Simulation summary

Compound, Symmetry, Case, Theory, Remark, Volume [A^3/atom], experimental value
C4Cl3CoO4Sn, R3, -, HSE06+D3, -, 21, -
CoCuSb, F-43m, -, LDA, -, 16, -
ThCr2Si2-type As2BaPd2, I4/mmm, at p = 3 GPa, PBEsol, -, 20, -
epsilon-titanium monoxide, -, "(0001) biaxial strain, ε = -1.5%", PET-OMat-S (machine-learned potential), -, 10, unstrained TiO (Fm-3m): volume = 9.89 Å³/atom (diffraction)
BeCdHgSe3, P3m1, -, HSE06, -, 25, -
chalcopyrite MgSiP2, I-42d, -, PET-OMat-S (machine-learned potential), -, 21, volume = 20.65 Å³/atom (diffraction)
CdSn2O2Cl2, C2/m, -, vdW-DF3-opt2, -, 21, -
Ni2PtSc4Sn, R-3m, -, HSE06, -, 18, -
kyanite (Al2O5Si), P-1, "(001) biaxial strain, ε = +1%", PBEsol, -, 9, "unstrained Al2O5Si (P-1): volume = 9.17 Å³/atom (298 K, diffraction)"
rocksalt lanthanum nitride, Fm-3m, at p = 3 GPa, PBEsol, -, 18, LaN (Fm-3m) at ambient pressure: volume = 18.50 Å³/atom (diffraction)
CdHg3S4, Amm2, -, Stillinger-Weber (force field), -, 25, -
Cu2NbSn4Zr, Cmm2, Cmm2-type ordering, r2SCAN, -, 19, -
Ba2Cu2La2S3Se3, Pm, "(001) biaxial strain, ε = +1.5%", r2SCAN, -, 28, -
InSTe, P21/c, -, r2SCAN, -, 28, -
ClCuSSr, P4/nmm, -, OFR2, -, 20, -
PtPd3Ni4, I4/mmm, -, PET-OMat-S (machine-learned potential), -, 13, -
Cu2MgY, P63/mmc, at p = 5 GPa, PBEsol, -, 17, -
FePtRhV, Pmmm, at p = 6 GPa, PBEsol, doubtful, 13, -
CCo2Sc, P6222, at p = 7.5 GPa, PBEsol, -, 11, -
Pt2S6Ti, R-3, at p = 6 GPa, rev-vdW-DF2, -, 17, -
Mo5N3Nb, P3m1, -, HSE06, -, 12, -
GeS4Se4Sn3, P2/m, -, rev-vdW-DF2, -, 24, -
CaFeSn, P4/nmm, -, PET-OMat-S (machine-learned potential), -, 23, -
MoSe2, C2/m, at 0.5 GPa, LDA, -, 19, -
CrPtPdNi, P2/m, -, r2SCAN, not the ground state, 14, -
RuTi7, I4/mmm, -, r2SCAN+SOC, -, 16, -
Al2Ti2O7, C2/c, +0.75% uniaxial strain along [001], PBEsol, -, 12, -
GaO4ScZn, R3m, "(0001) biaxial strain, ε = -1.2%", PET-OMAD-S+D3(BJ) (machine-learned potential), -, 11, -
Al2FeHf2Ir2Ni, P-4m2, -, PBEsol, -, 15, -
Pb2SrCaS4, P2/m, -, PBEsol, -, 25, -
AgScZn4, P63mc, -, r2SCAN-L, -, 16, -
BaO6SnTiZr, P4mm, "(001) biaxial strain, ε = -1.5%", MACE-MPA-0 (machine-learned potential), -, 15, -